DFT results

Formula & Symmetry & Case & Functional & Remark & Result & lab value \\
\hline
CdHg2Mn2O5 & R3m & - & LDA & doubtful: it includes the strain energy of another functional's geometry & ΔHf -0.86 eV atom⁻¹ & - \\
V2NbNi & P4/mmm & - & r2SCAN & - & V/N 13.8 Å³ per atom & - \\
ordered FrInI1.5Br0.5 & Pm & - & DD-r2SCANH & - & calculated band-gap energy 3.69 eV & - \\
CuAl3 & P-3m1 & - & HSE06 & - & calculated band-gap energy 0.00 eV & - \\
Zr2Al3 & P4/m & - & r2SCAN & - & ΔHf -0.53 eV atom⁻¹ & Zr2Al3 (Fdd2): formation enthalpy -270 kJ/mol (Knudsen effusion) \\
CaMg3P2N6 & P1 & - & PBEsol & - & softest optical mode frequency at q = 0 (negative if unstable) 190.7 1/cm; average electronic part of the relative permittivity 4.474; n∞ (orientational average) 2.115 & - \\
GeSi3 & P-6m2 & -2% biaxial strain in the (0001) plane & r2SCAN & - & ε⊥ (normal to the (0001) plane) 0.618 % & - \\
Cu2ZnSiSSe3 & Cm & (001) biaxial strain, ε∥ = +1.6%, ε⊥ = 0 & PBE0 & without LO-TO splitting & highest-frequency Γ mode without LO–TO splitting 459 1/cm & - \\
TiMo2Cr & P4/mmm & - & HSE06 & - & N(E) within ~0.2 eV of EF 0.614 states/eV per atom; ⟨vF⟩ 5.934 10⁵ m/s; Hill-averaged shear modulus GH 89.67 GPa; modulus of elasticity (Hill average) 237.7 GPa; C11 385.9 GPa; C12 182.2 GPa & - \\
Ti4Zn & I4/mmm & - & PBEsol+DMFT & - & calculated band-gap energy 0.00 eV & - \\
IrPt2Fe & Pmmm & - & MN15-L & not the ground state & N(E) within ~0.2 eV of EF 0.853 states/eV per atom; ⟨vF⟩ 3.510 10⁵ m/s; electron spin polarization in an energy window around EF -10.47 %; highest spin magnetic moment among all atomic sites 3.483 μ_B & - \\
Mg3SeTe2 & I-4m2 & - & PBEsol & - & mass per unit volume 3.657 g/cm³; nearest-neighbor distance averaged over all atoms 2.690 Å; a-axis lattice constant 4.449 Å; lattice parameter c 18.68 Å; avg. NN distance at the Mg site (4 neighbors) 2.717 Å & - \\
Lu3ScIn4 & I4/mmm & - & PET-MAD-S 1.6 (machine-learned potential) & - & V/N 24.1 Å³ per atom & - \\
HgCd5S3Se3 & P3m1 & - & HSE06 & without LO-TO splitting & highest-frequency Γ mode without LO–TO splitting 289 1/cm & - \\
Ca3GeS4 & Pmm2 & - & HSE06 & - & calculated band-gap energy 1.62 eV & - \\
HfZr3Ta2Nb2Ge4 & C2 & - & SevenNet-l3i5 (machine-learned potential) & - & compression modulus 147 GPa & - \\
GdTeSe2O & P4/nmm & [100]–[001] shear strain: +1.2% & PBEsol & - & nearest-neighbor distance averaged over all atoms 2.517 Å; minimum first-shell distance around O 2.295 Å; longest O–neighbour distance in the first coordination sphere 2.297 Å & - \\
HfTi2Ru & P4/mmm & - & r2SCAN+rVV10 & - & calculated band-gap energy 0.00 eV & - \\
MgBi2O6 & P-31m & - & r2SCAN & doubtful & orientationally averaged effective hole mass (harmonic average) 4.056 m_0 & - \\
La2SnN & R-3m & - & r2SCAN+D3(BJ) & - & V/N 24.9 Å³ per atom & - \\
ordered In0.8Ga0.2As0.2Sb0.8 & Imm2 & at a pressure of 4.5 GPa & PET-OMat-S (machine-learned potential) & - & softest optical mode frequency at q = 0 (negative if unstable) 22.98 1/cm & - \\
CdSnZn2Te4 & I-4 & +0.75% strain applied along the [001] axis & PET-OMat-S (machine-learned potential) & - & softest optical mode frequency at q = 0 (negative if unstable) 46.62 1/cm & - \\
PtIn2 & Fm-3m & +1.2% biaxial strain in the (111) plane & LAK & - & N(E) within ~0.2 eV of EF 0.382 states/eV per atom; ⟨vF⟩ 11.36 10⁵ m/s; E_strain 1.738 meV atom⁻¹; mean in-plane stress σ∥ (positive = tensile) 1.368 GPa & - \\
Ba2ScAlO5 & Imma & - & PBEsol & without LO-TO splitting & highest-frequency Γ mode without LO–TO splitting 831 1/cm & - \\
MgSi4 & I4/m & - & MACE-MPA-0 (machine-learned potential) & - & C44 26.58 GPa; Voigt-Reuss-Hill Poisson ratio ν_VRH 0.416; isotropic aggregate VP 5.517 km s⁻¹; polycrystalline shear wave velocity 2.089 km s⁻¹; Debye temperature (elastic) 281.5 K & - \\
AgMn2InTe4 & I-42m & +1.5% biaxial strain parallel to (001) & MS0 & - & V/N 32.5 Å³ per atom & - \\
Li3YSc2S3Te3 & P31m & -1.6% biaxial strain parallel to (10-10) & r2SCAN & - & V/N 24.3 Å³ per atom & - \\
Ca6SeS4 & C2/m & - & r2SCAN & doubtful & CBM effective mass 0.61 m_0 & - \\
Ba2CuSe3 & Immm & - & HSE06 & without LO-TO splitting & highest-frequency Γ mode without LO–TO splitting 227 1/cm & - \\
Nb6CuAg3 & Amm2 & - & PBEsol & doubtful: it relaxed to a cell whose proportions differ from the given one's by over 8% & compression modulus 167 GPa & - \\
TaW7 & P4/mmm & - & LDA & doubtful: it includes the strain energy of another functional's geometry & ΔHf -0.04 eV atom⁻¹ & - \\
CuInSiS4 & I-4 & - & r2SCAN & - & ΔHf -0.72 eV atom⁻¹ & - \\